Calculations on SrAlSnH in P3m1 with hybrid DFT (HSE06) yield a theoretical E_g^dir of 1.67 eV, a theoretical band gap with SOC of 0.87 eV and a theoretical spin-orbit-corrected direct band-gap energy of 1.66 eV.

With hybrid DFT (HSE06), we obtain for ScZnKF6 in No. 74 a theoretical E_g^dir of 6.93 eV and a theoretical band gap with SOC of 6.89 eV.

Calculations on RhFr3F7 in No. 127 with DFT (r2SCAN) yield a theoretical E_g^dir of 0.44 eV and a theoretical band gap with SOC of 0.42 eV.

Calculations on VTaBaO6 in No. 143 with hybrid DFT (HSE06) yield a theoretical E_g^dir of 4.11 eV, a theoretical band gap with SOC of 4.06 eV and a theoretical spin-orbit-corrected direct band-gap energy of 4.09 eV.

With hybrid DFT (HSE06), we obtain for Rb2SbBr5 in No. 107 a theoretical E_g^dir of 3.69 eV, a theoretical band gap with SOC of 3.33 eV and a theoretical spin-orbit-corrected direct band-gap energy of 3.61 eV.

Calculations on CoNiF4 in No. 65 with hybrid DFT (HSE06) yield a theoretical E_g^dir of 4.98 eV.

With hybrid DFT (HSE06), we obtain for SmKSeS in No. 160 (remark: 4f levels left out) a theoretical E_g^dir of 3.48 eV.

With DFT (r2SCAN), we obtain for RhCsTeO6 in No. 149 a theoretical E_g^dir of 0.62 eV and a theoretical band gap with SOC of 0.49 eV.

With r2SCAN+rVV10, we obtain for C6H13Cl2NO5 in No. 4 a theoretical E_g^dir of 4.97 eV.

With hybrid DFT (HSE06), we obtain for Bi2RbCs2Br9 in No. 150 a theoretical E_g^dir of 3.25 eV, a theoretical band gap with SOC of 2.30 eV and a theoretical spin-orbit-corrected direct band-gap energy of 2.50 eV.

Calculations on C6H18N16O6 in No. 2 with r2SCAN+rVV10 yield a theoretical E_g^dir of 2.12 eV.

Measurements on NiGa2S4 (P-3m1) find a smallest direct gap of 1.71 eV (0 K, direct absorption edge against temperature). With hybrid DFT (HSE06), we obtain for NiGa2S4 (nickel gallium sulfide) in No. 164 a theoretical E_g^dir of 2.09 eV.

Calculations on NbTaCaO6 in No. 163 with hybrid DFT (HSE06) yield a theoretical E_g^dir of 5.41 eV, a theoretical band gap with SOC of 5.39 eV and a theoretical spin-orbit-corrected direct band-gap energy of 5.41 eV.

Calculations on PuPbO4 in No. 57 with hybrid DFT (HSE06) yield a theoretical E_g^dir of 2.02 eV.

With hybrid DFT (HSE06), we obtain for CoTaO4 in P2/c a theoretical E_g^dir of 3.32 eV and a theoretical band gap with SOC of 3.21 eV.

Calculations on Ag2CdC2O6 in No. 148 with hybrid DFT (HSE06) yield a theoretical E_g^dir of 3.62 eV and a theoretical band gap with SOC of 3.06 eV.